Simulation summary

PBE run on InSr₂SbN₄ (space group C2/m, No. 12) finished: calculated minimum vertical band gap = 0.669 eV
LDA run on BN (space group Fmm2, No. 42), free-standing 2D crystal, number of layers: 3 finished: calculated minimum vertical band gap = 3.980 eV [experimental value: BN (hexagonal (h-BN), P63/mmc): smallest direct gap = 6.4 eV (film, 300 K, photocurrent spectroscopy)]
HSE06 run on BiSrO₂Br (space group Cmcm, No. 63) finished: calculated minimum vertical band gap = 4.446 eV
r²SCAN+D3(BJ) run on CdCl2 (space group R-3m), sheet, 4 layers finished: calculated minimum vertical band gap = 4.255 eV [experimental value: bulk CdCl2 (R-3m): band gap = 6.4 eV (single crystal, near-normal-incidence reflectance)]